Computed values

formula, space group, system, method, remark, result, expt.
Sn3Se4S2, -, sheet, HSE06@PBE, -, calculated band-gap energy 1.69 eV, -
MgCdSn2As4, I-4, -, HSE06@PBE, -, calculated lowest direct bandgap 0.688 eV, -
VPBr, -, "free-standing 2D crystal, -1% biaxial strain in its plane", r2SCAN, doubtful, spin polarization near the Fermi level -42.33 %, -
rhombohedral ZrTa4C5, No. 166, at 10 GPa, PBE, -, V/N 11.2 Å^3/atom, -
ScInAl2O6, R3, -2% biaxial strain in the (0001) plane, PBE, -, effective mass of electrons 0.44 m_e, -
trigonal Sc2Ge2Te5, No. 164, -, LDA, -, effective mass of electrons 0.49 m_e, -
orthorhombic barium titanate, No. 38, -0.75% biaxial strain in the (010) plane, PET-OMat-S+D3(BJ) (machine-learned potential), -, V/N 13.0 Å^3/atom, unstrained BaTiO3 (Amm2): volume 12.85 Å³/atom (diffraction)
monoclinic Bi4P3Cl3, No. 12, -2.25% biaxial strain in the (001) plane, LDA, -, calculated band-gap energy 0.00 eV, -